tetragonal hafnium zirconium nitride (Hf2Zr3N5) (I4/mmm) was studied in PET-OMat-S (machine-learned potential), where its volume equals 11.9 Å³/atom.

Within DFT-PBEsol, tetragonal CaBSiN (P4/nmm) is found to have a volume of 12.5 Å³/atom.

PbZnS2 (P3m1) was studied in r2SCAN+rVV10, where its volume equals 25.7 Å³/atom.

trigonal Ru3Co2Ni intermetallic (P-3m1) was studied in SevenNet-0 (machine-learned potential), where its volume equals 12.1 Å³/atom.

trigonal ScGe2SbSe5 (P3m1) was studied in DFT (LDA), where its volume equals 23.0 Å³/atom.

Within GFN1-xTB (tight binding), rhombohedral titanium carbide (Ti8C5) (R-3m) (at 16 GPa) is found to have a volume of 11.1 Å³/atom.

Within DFT-PBE, LiTmNi (P-62m) is found to have a volume of 17.6 Å³/atom.

NbAs (I41md) (-1.2% biaxial strain in the (001) plane) was studied in DFT-PBEsol, where its volume equals 17.0 Å³/atom. In the lab, unstrained NbAs (I41md) shows a volume of 17.39 Å³/atom (diffraction).

ZrSiO4 (I41/amd) was studied in CHGNet 0.3.0 (machine-learned potential), where its volume equals 11.3 Å³/atom. In the lab, it shows a volume of 10.88 Å³/atom (diffraction).

Rb2Ca2AsSb (P4mm) (+0.5% biaxial strain in the (001) plane) was studied in PBEsol+D3(BJ), where its volume equals 34.9 Å³/atom.

Within DFT-PBE, trigonal magnesium tin nitride (MgSnN2) (P3m1) is found to have a volume of 14.4 Å³/atom.

hexagonal Be (P6_3/mmc) (under biaxial strain of -1.6% in the (0001) plane) was studied in DFT-PBEsol, where its volume equals 7.6 Å³/atom. In the lab, unstrained Be (P63/mmc) shows a volume of 8.11 Å³/atom (diffraction).

Within DFT-r2SCAN, tetragonal NaBi intermetallic (P4/mmm) (at 1 GPa) is found to have a volume of 27.5 Å³/atom.

cubic Li2AgBi intermetallic (Pm-3m) was studied in PET-OMAD-S (machine-learned potential), where its volume equals 18.5 Å³/atom. As measured, Li2AgBi (F-43m) has a volume of 19.10 Å³/atom (diffraction).

rhombohedral copper tin oxide (CuSnO3) (R32) was studied in MACE-MPA-0 (machine-learned potential), where its volume equals 11.7 Å³/atom.

Within DFT-r2SCAN, tetragonal vanadium selenide (V2Se5) (I4/mmm) is found to have a volume of 34.2 Å³/atom.